Calculated properties

Sc3InO [Pm-3m, #221]
functional: vdW-DF3-opt2
volume: 17.1 Å³/atom

PoGa2S4 [I4/m, #87], +2.4% biaxial strain parallel to (001)
functional: r2SCAN meta-GGA
volume: 26.0 Å³/atom

MgTlBiCl6 [P312, #149], -1.2% biaxial strain parallel to (11-20)
functional: DFT (PBEsol)
volume: 30.0 Å³/atom

Ca2VI6 [P-31m, #162]
functional: rVV10
volume: 37.5 Å³/atom

Be2Sn2BiSb3 [C2, #5]
functional: MACE-MPA-0 (machine-learned potential)
volume: 29.0 Å³/atom

GaAlPSb [P-4m2, #115], under an applied pressure of 4.5 GPa
functional: r2SCAN meta-GGA
volume: 23.1 Å³/atom

SrV2O6 [C2/m, #12], under an applied pressure of 4 GPa
functional: rev-vdW-DF2
volume: 12.6 Å³/atom
lab value: SrV2O6 (Pnma) at ambient pressure: volume 12.49 Å³/atom (diffraction)

CrAu5 [Cmmm, #65], -1.5% biaxial strain parallel to (001)
functional: HSE06 hybrid DFT
volume: 17.2 Å³/atom

LiSr4B3N6 [Im-3m]
functional: PET-OMat-S+D3(BJ) (machine-learned potential)
volume: 14.6 Å³/atom
lab value: volume 14.80 Å³/atom (diffraction)

CaLa2Cd3 [P4/mmm]
functional: r2SCAN meta-GGA
volume: 29.7 Å³/atom

NaP3 [I4/mcm, #140]
functional: r2SCAN meta-GGA
volume: 25.8 Å³/atom

W3Te5S [Cm, #8]
functional: optB88-vdW
volume: 26.0 Å³/atom

Hg7S2Se2Te3 [R3m, #160]
functional: PET-OMat-S (machine-learned potential)
volume: 32.3 Å³/atom

LaCuSnS3 [P2_1/m, #11], -2% biaxial strain parallel to (001)
functional: CHGNet 0.3.0 (machine-learned potential)
volume: 24.5 Å³/atom

SrCl2 [Pnma]
functional: PET-OMAD-S+D3(BJ) (machine-learned potential)
volume: 27.7 Å³/atom
lab value: SrCl2 (Fm-3m): volume 28.30 Å³/atom (diffraction)

NaScMnCl6 [P312, #149]
functional: MACE-MPA-0 (machine-learned potential)
remark: doubtful: it relaxed to a cell whose proportions differ from the given one's by over 8%
volume: 27.7 Å³/atom

TaV2C2 [R-3m, #166]
functional: r2SCAN+SOC
volume: 11.1 Å³/atom

Ga2Ge2O7 [Fd-3m, #227]
functional: HSE06 hybrid DFT
volume: 9.5 Å³/atom

Hg6SSe5 [P3m1]
functional: r2SCAN meta-GGA
volume: 29.0 Å³/atom

TaAu3Zn2 [P4/mmm, #123]
functional: DFT (PBEsol)
volume: 15.9 Å³/atom

ZrPd2Ga [Fm-3m]
functional: MS-B86bl
volume: 16.4 Å³/atom

Zn2GeO4 [Imma, #74]
functional: HSE06 hybrid DFT
volume: 10.5 Å³/atom
lab value: Zn2GeO4 (R-3): volume 13.41 Å³/atom (diffraction)

Ge2Se3 [R-3m, #166]
functional: r2SCAN+rVV10
volume: 22.1 Å³/atom

Rh3In [P63/mmc]
functional: mBEEF
volume: 14.9 Å³/atom

Sb4Se4BrCl3 [Cm, #8]
functional: rVV10
volume: 29.2 Å³/atom

CuAu-I-type PtMn, +0.75% biaxial strain parallel to (110)
functional: r2SCAN meta-GGA
volume: 14.9 Å³/atom
lab value: unstrained PtMn (P4/mmm): volume 14.66 Å³/atom (diffraction)

Hg3ZnSe2Te2 [Amm2, #38]
functional: HISS
volume: 30.0 Å³/atom

LaNiSb [F-43m, #216]
functional: r2SCAN meta-GGA
volume: 23.9 Å³/atom

BaCa2Ag [P4/mmm, #123]
functional: r2SCAN-L
volume: 37.5 Å³/atom

MoRh2Pt [Cmmm, #65]
functional: SevenNet-0 (machine-learned potential)
volume: 14.9 Å³/atom

SrIrFeGe2 [F222, #22]
functional: SevenNet-l3i5 (machine-learned potential)
volume: 19.1 Å³/atom

Ag2Se3Mo3O16 [C2]
functional: r2SCAN meta-GGA
volume: 14.1 Å³/atom